crystal & symmetry & system & theory & remark & result & lab value \\
\hline
gallium oxychloride & - & freestanding sheet & HSE06@PBE & - & electron affinity (EA) 6.45 eV & - \\
SnSi$_{2}$O$_{6}$ & C2, monoclinic & biaxially strained by -0.8% in the (001) plane & vdW-DF-cx & - & hole effective mass m$_{h}$* harmonically averaged over directions 2.872 m_e; strain-induced change in total energy 0.393 meV atom⁻¹; average in-plane stress (tensile positive) -0.595 GPa & - \\
NiCuAl$_{2}$ & R3m, rhombohedral & - & EAM (force field) & doubtful: it relaxed to a cell whose proportions differ from the given one's by over 8% & elastic tensor component C$_{44}$ 30.76 GPa; Hill-averaged Poisson ratio 0.336; longitudinal acoustic velocity (polycrystalline average) 4.826 km s⁻¹; speed of sound (shear waves, polycrystal) 2.400 km s⁻¹; elastic Debye temperature θ$_{D}$ 331.8 K & - \\
GeSnS$_{2}$Se$_{2}$ & - & freestanding sheet, same cell size and shape as ZrSnS$_{2}$Se$_{2}$ & PET-OMat-S (machine-learned potential) & - & lowest ω$_{opt}$(Γ) (< 0 if imaginary) 67.48 cm^-1 & - \\
AlB2-type NbB2 & P6/mmm & - & PET-OMat-S (machine-learned potential) & - & average volume per atom 9.4 Å^3/atom & - \\
Tl$_{2}$TeCl$_{6}$ & Fm$\bar{3}$m, cubic & biaxially strained by -0.75% in the (001) plane & DFT (LDA) & - & calculated energy band gap 2.08 eV & - \\
IrNi$_{7}$Ge$_{2}$Si$_{6}$ & Pm, monoclinic & biaxially strained by +1% in the (001) plane & MACE-MPA-0 (machine-learned potential) & - & average volume per atom 12.9 Å^3/atom & - \\
SiGe$_{2}$C & P$\bar{4}$m2, tetragonal & - & DFT-PBEsol & without LO-TO splitting & highest-frequency Γ mode without LO–TO splitting 576 cm^-1 & - \\
hexagonal dinickel phosphide & - & - & DFT-PBE & - & mean density of states in a window of roughly ±0.2 eV centred on E$_{F}$ 0.640 states/eV per atom & - \\
willemite-II silicon nitride & I$\bar{4}$3d, cubic & uniaxial strain ε = -1% along [111] & DFT-PBEsol & - & average volume per atom 9.5 Å^3/atom & unstrained Si3N4 (P63/m): volume = 10.39 Å³/atom (150 K, diffraction) \\
B1 lanthanum arsenide & - & biaxially strained by -3% in the (001) plane & PBEsol+SOC & doubtful & mean density of states in a window of roughly ±0.2 eV centred on E$_{F}$ 0.123 states/eV per atom & - \\
SnGe2Si3N8 & C2 & -2% biaxial strain in the (001) plane & DFT-PBEsol & - & length of lattice vector a 9.290 Å; cell length b 6.664 Å; lattice parameter c 6.591 Å; crystal density 5.102 g/cm³; average nearest-neighbor distance ⟨d$_{NN}$⟩ 1.758 Å; minimum distance from Sn to its nearest neighbors 1.961 Å & - \\
iron telluride & P6$_{3}$/mmc, hexagonal & - & RPBE & not the ground state & average volume per atom 21.3 Å^3/atom & volume = 17.67 Å³/atom (diffraction) \\
Sr2TiNbO6 & P4/mmm & - & DFT-PBE & - & crystal density 5.329 g/cm³; average nearest-neighbor distance ⟨d$_{NN}$⟩ 2.147 Å; length of lattice vector a 4.005 Å; lattice parameter c 8.004 Å; average of the 6 shortest interatomic distances from the Ti site 1.998 Å & - \\
KAlNb2O6 & P4/mmm & - & vdW-DF2 & doubtful: it includes the strain energy of another functional's geometry & E$_{f}$ -2.57 eV per atom & - \\
LiMnRhO4 & Imma & -2% uniaxial strain along [100] & DFT-PBEsol & doubtful: the gap is so narrow that the bands may be inverted & hole effective mass m$_{h}$* harmonically averaged over directions 1.296 m_e & - \\